At the DFT-r2SCAN level, Th2Os2In [#127] shows a net magnetization of 0.0 Bohr magnetons per atom.
According to DD-r2SCANH, KB3H8 [#63] has a computed energy gap of 9.1 eV.
At the DFT-PBE level, ZrTi2Nb6 [I4/mmm] shows an atomic volume of 18 Å³/atom.
At the r2SCAN+U level, NiFeOF3 [Pmn21] shows a theoretical density of 4.69 g cm⁻³ and a decomposition energy ΔEd (compound minus competing phases) of 2 meV/atom.
At the r2SCAN+U+rVV10 level, AgVCl3 [P63/mmc] shows a maximum on-site magnetic moment of 2.38 Bohr magnetons, a μ0M of 0.00 T and an energetic preference for ferromagnetism over the lowest-lying alternative ordering of -134 meV per magnetic atom.
At the r2SCAN+U level, LiTi2Cl6 [#12] shows an atomic volume of 23 Å³/atom.
According to DFT-r2SCAN, YTe [#194] has an E_f of -1.5 eV atom⁻¹.
At the r2SCAN+rVV10 level, BaSb2O4 [#2] shows an atomic volume of 18 Å³/atom.
According to r2SCAN+U, Mn2(CO3)(SeO3) [Pmc21] has a theoretical density of 4.25 g cm⁻³ and a decomposition energy ΔEd (compound minus competing phases) of 44 meV/atom.
At the r2SCANh level, YBiO2(TeO3) [#8] shows a computed Eg (direct) of 3.52 eV, a theoretical density of 6.89 g cm⁻³ and a decomposition energy ΔEd (compound minus competing phases) of 21 meV/atom.
At the DFT-HSE06 level, Ca4P2Te [#166] shows a computed Eg (direct) of 2.82 eV.
At the DFT-r2SCAN level, KBaAg2O4 [#123] shows an atomic volume of 16 Å³/atom.
According to DFT-PBE, Ce2CoIn8 [P4/mmm] has an atomic volume of 24 Å³/atom. Experimentally, it has a volume of 23.98 Å³/atom (diffraction).
According to DFT-r2SCAN, Nb2Rh6B [#166] has a computed energy gap of 0.0 eV.
At the DFT-r2SCAN level, Ca2Pd4InGe [Pmn21] shows an atomic volume of 20 Å³/atom.
According to DFT-r2SCAN, Rb2NaIrO5 [#42] has a theoretical density of 4.86 g cm⁻³ and an E_coh of 3.93 eV atom⁻¹.
At the DFT-r2SCAN level, TaNi [Pm-3m] shows an elastic shear modulus of 33 GPa and an elastic modulus (E) of 94 GPa.
At the DFT-PBE level, AlVO3 [#12] shows a maximum on-site magnetic moment of 1.49 Bohr magnetons, a μ0M of 0.44 T, an absolute spin polarisation at the Fermi level of 100 % and an energetic preference for ferromagnetism over the lowest-lying alternative ordering of 0.0 meV per magnetic atom.
At the DFT-r2SCAN level, HoAgSe2 [#10] shows an atomic volume of 26 Å³/atom.
At the r2SCAN+U level, VOBr [Pmmn] shows a maximum on-site magnetic moment of 1.53 Bohr magnetons, a μ0M of 0.00 T and an energetic preference for ferromagnetism over the lowest-lying alternative ordering of -8 meV per magnetic atom.
At the DFT-r2SCAN level, Na2LiAs [#194] shows a theoretical density of 2.47 g cm⁻³, a decomposition energy ΔEd (compound minus competing phases) of -4 meV/atom and an E_coh of 2.30 eV atom⁻¹.
At the DFT-PBE level, MgNi [#123] shows an E_f of -0.1 eV atom⁻¹.
At the DFT-r2SCAN level, Ti2WC3 [#71] shows a theoretical density of 8.63 g cm⁻³, a decomposition energy ΔEd (compound minus competing phases) of 35 meV/atom, an E_coh of 7.40 eV atom⁻¹ and a DOS(EF) of 0.28 per eV per atom.
At the r2SCAN+rVV10 level, Ta2BTe2 [#164] shows a net magnetization of 0.0 Bohr magnetons per atom.